Computed values

yttrium niobate (YNbO4) (space group P-4m2) was studied in GW (G0W0@PBE), where its computed minimum vertical band gap equals 3.162 eV. Experiment gives YNbO4 (monoclinic fergusonite, C2/c) a band gap of 4.55 eV (powder, UV-vis diffuse reflectance). wurtzite cuprous chloride (uniaxial strain ∥ [1-100]: +1%) was studied in HSE, where its computed minimum vertical band gap equals 2.367 eV. Experiment gives unstrained CuCl (F-43m) a band gap of 3.4 eV. Within GGA-PBEsol, ordered Ga0.5Sc0.5N (space group P3m1) is found to have a computed minimum vertical band gap of 2.273 eV. Within r²SCAN, tungsten triselenide (WSe3) (space group P4/ncc) is found to have a computed minimum vertical band gap of 0.512 eV.